Simulation summary

- ordered Mg0.5Zn0.5O (R-3m, rhombohedral), neutral O-site vacancy (V(O)), under -3% of biaxial strain in the (0001) plane ({111} on the underlying cubic axes), 28-atom cell, from the pure elements: RPBE (remark: doubtful: it includes the strain energy of another functional's geometry) defect formation enthalpy ΔHf 4.41 eV
- ordered Zr0.5Ti0.5Si, (010) slab, about 14 Å thick (on the ordered crystal's own axes), with Nb for the outermost Zr: GGA-PBE theoretical band-gap energy 0.00 eV
- Ni3PtGeSi (P3m1, trigonal): GGA-PBE density of electronic states g(E) within roughly 0.4 eV on either side of the Fermi level 0.470 states/eV per atom
- As2Se3 (C2/m), neutral Se vacancy (site 1 of 3), 30-atom cell, As-rich: DFT-LDA (remark: doubtful: it includes the strain energy of another functional's geometry) defect formation enthalpy ΔHf 1.44 eV
- Sb2SSeTe (R3m, rhombohedral), two-dimensional crystal, 1 layer: PBE+D3(BJ) formation energy -0.13 eV atom⁻¹
- monoclinic Sc2O3: GGA-PBE theoretical width of the largest electronic gap close to EF 3.528 eV, theoretical HOMO-LUMO gap 3.528 eV; vs lab value: Sc2O3 (Ia-3): band gap 6.3 eV
- Ga2RuLi (Fm-3m, cubic), Ag at the Li position (Ag(Li)), 1 in 8: GGA-PBE substitution energy E_sub 1.02 eV
- CuZnCd2Ge2O8 (Pm, monoclinic): DFT-LDA (remark: doubtful: the gap is so narrow that the bands may be crossed or inverted) theoretical band-gap energy 0.14 eV
- Ti2AgCu (P4mm), (110) surface, 6.7 Å film: GGA-PBEsol specific surface energy 1.95 J m-2
- RuSnSr2O6 (I4/m, tetragonal): GGA-PBEsol density of electronic states g(E) within roughly 0.4 eV on either side of the Fermi level 0.366 states/eV per atom, degree of spin polarisation around EF -83.60 %, largest local spin magnetic moment μ_spin 1.376 Bohr magnetons
- CaPd2As2, (100) film, about 9 Å thick (on the ordered crystal's own axes): GGA-PBEsol (remark: doubtful) density of electronic states g(E) within roughly 0.2 eV on either side of the Fermi level 0.443 states/eV per atom
- marcasite FeTe2(010) slab, 9.2 Å film: GGA-PBEsol (remark: doubtful) work function φ 4.75 eV
- BiSb(11-20) slab (R3m, rhombohedral), 9.0 Å film: GGA-PBE specific surface energy 0.29 J m-2
- ordered In0.5Sc0.5N(11-20) slab (P3m1, trigonal), 7.1 Å film: GGA-PBE conduction band minimum below the vacuum level 3.24 eV
- ScLuMg6 (P-6m2, hexagonal), neutral Mg-site vacancy (V(Mg)) (site 2 of 2), 24-atom cell: revPBE density of electronic states g(E) within roughly 0.4 eV on either side of the Fermi level 0.803 states/eV per atom
- RbBr (Pm-3m), (110) surface, 5.6 Å film: DFT-LDA specific surface energy 0.23 J m-2
- Rh2O3 (R-3c), (0001) surface, 4.7 Å film: GGA-PBE average nearest-neighbor distance 1.962 Å, film thickness t from the outermost nuclear positions 2.477 Å, smallest interatomic separation 1.940 Å
- alpha-MgCl2 (R-3m): LDA (VWN) theoretical minimum direct energy gap 5.172 eV; vs lab value: band gap 9.2 eV
- ordered AlP0.25As0.75(010) slab (Cm, monoclinic), 6.0 Å film: GGA-PBE average nearest-neighbor distance 2.415 Å, film thickness t from the outermost nuclear positions 4.518 Å, smallest interatomic separation 2.340 Å
- ordered Sn0.125Ge0.875 (P3m1, trigonal), neutral Ge-site vacancy (V(Ge)) (site 3 of 7), 32-atom cell: GGA-PBE net μ_spin per cell 0.001 Bohr magnetons, largest local spin magnetic moment μ_spin 0.000 Bohr magnetons
- FePTe3 (C2/m), sheet, 1 layer: optB88-vdW theoretical band-gap energy 0.00 eV
- Al4CuPt(100) slab (I422, tetragonal), 12.2 Å film: EAM (force field) specific surface energy 1.25 J m-2
- MoRuK2O6 (P4/mmm, tetragonal): GGA-PBE a-axis length 3.932 Å, unit cell dimension c 7.862 Å
- ordered PbS0.5Se0.5(11-20) slab (R-3m, rhombohedral), 4.3 Å film: HSE ionization energy 5.29 eV